Compound & Space group & Case & Method & Remark & Result & measured \\
\hline
Li4H8O4Br3Cl & Pm & - & hybrid DFT (HSE06) & - & calculated widest gap near the Fermi level 6.015 eV; calculated gap between filled and empty levels 6.015 eV & - \\
YGaAl4N6 & Cm & - & PBE0@PBE & - & calculated widest gap near the Fermi level 4.726 eV; calculated gap between filled and empty levels 4.726 eV & - \\
InGaZnO4 & R3m & Cd substituting for Ga, 1 in 4 & B3LYP & - & calculated widest gap near the Fermi level 1.774 eV; calculated gap between filled and empty levels 0.656 eV; net spin moment of the cell 1 μB; largest spin moment on one atom 0.402 μB & undoped InGaZnO4 (R-3m): band gap 3.5 eV (single crystal) \\
berndtite (tin disulfide) & P$\bar{3}$m1 & phosphorus at the sulfur position, -1.6% equibiaxial strain parallel to (0001), P doping level 5.56% & PBE0 & doubtful & calculated widest gap near the Fermi level 1.245 eV & undoped SnS2 (P-3m1): band gap 2.28 eV (single crystal, XPS and inverse photoemission) \\
Mg$_2$SSe & R3m & neutral selenium antisite on the sulfur site (site 2 of 2), 32-atom supercell & DFT (LDA) & - & calculated widest gap near the Fermi level 2.575 eV; calculated gap between filled and empty levels 2.575 eV & - \\
KAgO$_2$ & Cmcm & - & r2SCAN+D3(BJ) & doubtful & calculated widest gap near the Fermi level 1.373 eV & - \\
Cd$_3$S$_2$Se & P3m1 & neutral vacancy on the selenium sublattice (site 1 of 2), 36-atom supercell & hybrid DFT (HSE06) & - & calculated widest gap near the Fermi level 1.729 eV & - \\
InGa$_5$PAs$_5$ & Cm & - & hybrid DFT (HSE06) & - & calculated widest gap near the Fermi level 1.071 eV; calculated gap between filled and empty levels 1.071 eV & - \\
germanium nitride & P31c & sulfur at the nitrogen position (site 3 of 4), sublattice concentration 1/16 & DFT-PBE & - & calculated widest gap near the Fermi level 1.054 eV; calculated gap between filled and empty levels 0.000 eV & - \\
InGaAlAs$_3$ & P3m1 & neutral aluminum antisite on the indium site, 24-atom supercell & hybrid DFT (HSE06) & - & calculated widest gap near the Fermi level 0.940 eV; calculated gap between filled and empty levels 0.940 eV & - \\
double perovskite Ba$_2$ScNbO$_6$ & Fm$\bar{3}$m & chlorine at the oxygen position, 8.33% Cl doping & DFT (LDA) & - & calculated widest gap near the Fermi level 2.409 eV; calculated gap between filled and empty levels 0.000 eV & - \\
ferroelectric LiNbO3 & R3c & Ta substituting for Nb, 1 in 8 & DFT-PBEsol & - & calculated widest gap near the Fermi level 3.484 eV; calculated gap between filled and empty levels 3.484 eV & undoped LiNbO3 (R3c): optical gap 3.8 eV (single crystal, onset of fundamental absorption, approximate) \\
CdZnSSe & P3m1 & iodine at the sulfur position, sublattice concentration 1/9 & DFT (r2SCAN) & - & calculated widest gap near the Fermi level 1.148 eV; calculated gap between filled and empty levels 0.000 eV & Cd0.5Zn0.5S0.5Se0.5 (wurtzite, P63mc): band gap 2.45 eV (film, 300 K, optical transmission) \\
HfSi$_3$O$_8$ & C2/m & - & DFT-PBEsol & - & calculated widest gap near the Fermi level 3.472 eV; calculated gap between filled and empty levels 3.472 eV & - \\
zinc-blende aluminum phosphide & - & tellurium at the phosphorus position, sublattice concentration 1/16 & hybrid DFT (HSE06) & - & calculated widest gap near the Fermi level 1.822 eV; calculated gap between filled and empty levels 0.000 eV & undoped AlP (zinc blende, F-43m): band gap 2.43 eV (298 K) \\
B4 magnesium oxide & - & - & DFT-PBE & - & calculated widest gap near the Fermi level 3.410 eV; calculated gap between filled and empty levels 3.410 eV & MgO (Fm-3m): band gap 7.8 eV (direct) \\